Computed values

When C17H15NO4 (space group P1) (at 1.5 GPa) is calculated with BEEF-vdW (remark: doubtful: the cell isn't fully relaxed), the volume is 9 Å³ per atom. Measurements on C17H15NO4 (P1) at ambient pressure find a volume of 10.02 Å³/atom (293 K, diffraction).